LiH3N3C3O3Cl (R3m): calculated and measured properties

Lattice constant c. Calculations give 10.04 Å with hybrid DFT (HSE06). In the lab it is 9.448 Å (synchrotron powder X-ray diffraction).

Volume. Calculations give 12.15 Å³/atom with MACE-MPA-0 (machine-learned potential), 11.53 Å³/atom with PBEsol0, 11.66 Å³/atom with DFT (r2SCAN), 11.25 Å³/atom with r²SCAN+rVV10, 12.13 Å³/atom with hybrid DFT (HSE06), 11.71 Å³/atom with DFT-PBEsol, 10.79 Å³/atom with DFT (LDA) and 11.37 Å³/atom with OFR2. Measurements give 11.57 Å³/atom (298 K, diffraction).

Lattice constant a. Calculations give 7.725 Å with DFT (r2SCAN), 7.704 Å with DFT-PBEsol and 7.713 Å with hybrid DFT (HSE06). Measurements give 7.708 Å (298 K, diffraction).